Ni4GaGe (space group Pmc2_1) by r2SCAN → bulk modulus K 191 GPa
Li5CuS3 (space group P3m1) by r2SCAN → E_f -1.29 eV atom⁻¹
LaMnRhSi2 (space group I-4m2) by r2SCAN → total magnetic moment per atom 0.00 Bohr magnetons per atom
Gd2Sc2OsCl4 (space group Cc) by r2SCAN → total magnetic moment per atom 0.00 Bohr magnetons per atom
CoFeF6 (space group P2_1/c), element: Co by PBEsol+U+V (U and V by linear response) → band gap calculated with PBEsol+U+V 3.53 eV
NdSn4Sb4 (space group P-3m1) by the learned potential PET-OMat, at its own relaxed structure and not DFT's → equilibrium volume predicted by a machine-learned interatomic potential 31.34 Å³/atom, MLFF-predicted E_form after MLFF relaxation -0.242 eV atom⁻¹, formation energy with respect to competing phases, with relaxations and energies from the same ML interatomic potential 31 meV per atom
Ba3MnO4 (space group P-1) by r²SCAN+U → density 5.84 g/cc, E_hull (compound itself excluded from the hull) 54 meV per atom
KHfO2F (space group P4/mmm) by HSEsol → calculated direct band gap 5.22 eV, density 6.39 g/cc
rubidium diuranate (space group P2_1/m) by r²SCAN+rVV10 → calculated direct band gap 2.04 eV
Zr4Re7Si6 (space group Im-3m), no spin by r2SCAN → bulk modulus K 228 GPa
Cs4P2O7 (space group C2/m) by r2SCAN → E_f -2.40 eV atom⁻¹
rubidium tantalate (space group P4mm) by HSE06 → calculated energy band gap 3.90 eV
CsSn2I5 (space group Cmmm) by r²SCAN+rVV10 → V/N 44.2 Å³/atom
Cu2HfCl4F2 (space group Fmmm) by r2SCAN → E_f -1.92 eV atom⁻¹
Sr4Mn4O11 (space group Amm2), element: O, temperature: 1200, vacancies: 2 by PET-OMat, by classical dynamics → base-10 logarithm of the oxygen tracer diffusivity D* (or its upper bound) at 1200 K and 2% vacancies on the O sublattice, by MD using a universal MLIP -6.97 cm²/s, log₁₀ σ_O (ionic, 1200 K, 2% of O sites vacant, universal-potential MD, value or upper limit) -1.40 S/cm, Ea for O diffusion (2% O-site vacancies, uMLIP-MD) 1.04 eV
niobium tetraiodide (space group C2/m) by HSE06 → calculated energy band gap 0.98 eV
Cm2SeF4 (space group R-3m) by r2SCAN → density 9.83 g/cc, E_hull (compound itself excluded from the hull) -7 meV per atom, cohesive energy of the solid 5.70 eV atom⁻¹
Lu2HfRe5Al (space group C2/m) by r2SCAN → cohesive energy of the solid 6.66 eV atom⁻¹, DOS at EF 0.629 per eV per atom
Ta4Pt5Sn5 (space group I-4) by PBE → density 12.40 g/cc, cohesive energy of the solid 5.91 eV atom⁻¹
Sc3Pt4Si4 (space group Immm) by r2SCAN → E_f -1.15 eV atom⁻¹
LaZnGa (space group P6_3/mmc) by r2SCAN → G 46 GPa, Young's modulus (Y) 112 GPa
Y3Os2Si3 (space group Cmcm) by r2SCAN → V/N 19.2 Å³/atom
LaRe4As12 (space group Im-3) by r2SCAN → maximum on-site magnetic moment 0.70 Bohr magnetons, μ_0M_s 0.16 T, magnitude of the spin polarization at the Fermi level 67 %, energy of the lowest non-ferromagnetic order relative to the ferromagnetic state 12 meV per magnetic atom
cobalt trifluoride (space group C2/m) by PBE+U → V/N 13.6 Å³/atom [experiment: CoF3 (R-3c): volume = 12.09 Å³/atom (diffraction)]
Li5Fe2H13 (space group R-3) by PBE → V/N 6.8 Å³/atom
CoSiP (space group Pmn2_1), spin-restricted by r2SCAN → G 68 GPa, Young's modulus (Y) 180 GPa
MgSn3 (space group Pm-3m) by PBE → density 6.03 g/cc, E_hull (compound itself excluded from the hull) 47 meV per atom, cohesive energy of the solid 2.78 eV atom⁻¹, DOS at EF 0.39 per eV per atom
BaSrF4 (space group P2_1/m) by r2SCAN → V/N 16.3 Å³/atom
Ni2(OH)4·H2O (space group P1) by r²SCAN+rVV10 → density 2.95 g/cc, E_hull (compound itself excluded from the hull) 47 meV per atom, cohesive energy of the solid 4.00 eV atom⁻¹
NaZn2InS4 (space group R-3m) by r2SCAN → E_f -1.02 eV atom⁻¹
Co4Fe3S8 (space group P222) by r2SCAN → E_f -0.48 eV atom⁻¹
Gd4ZnAl (space group Pmc2_1) by PBE → E_f -0.25 eV atom⁻¹